We ran r2SCANh on GeZrO4 (Pc) (on the lattice of HfZrO4) and found that its calculated band gap is 4.16 eV.
When AlOF (Pmmn) is calculated with PBE+D3(BJ) (remark: without LO-TO splitting), the highest zone-center phonon frequency is 826 cm-1.
When BiTaC2 (R3m) is calculated with PBE+D3(BJ), the calculated smallest direct gap is 1.171 eV.
When In3AlGa2P6 (P31m) (+2% biaxial strain in the (0001) plane) is calculated with GFN1-xTB (tight binding), the energy relative to the unstrained cell is 8.049 meV/atom and the mean in-plane stress, positive in tension is 2.621 GPa.
When Tl2ClI (Amm2) (-1.5% uniaxial strain along [100]) is calculated with LDA, the hole mass (harmonic mean over directions) is 0.296 m_e, the energy relative to the unstrained cell is 0.322 meV/atom and the uniaxial stress, positive in tension is -0.220 GPa.
When TiNiSi2 (P4/mmm) is calculated with PBEsol, the formation energy is -0.60 eV/atom.
Experimentally, MoSi2 (I4/mmm) has a highest zone-centre phonon of 440 cm⁻¹ (Raman scattering). When β-MoSi2 (P6222) is calculated with PET-MAD-S 1.6 (machine-learned potential) (remark: without LO-TO splitting), the highest zone-center phonon frequency is 402 cm-1.
Experiment gives BaF2 (Fm-3m) a volume of 19.86 Å³/atom (diffraction). We ran r2SCAN on cubic BaF2 and found that its volume is 20.0 Å³/atom.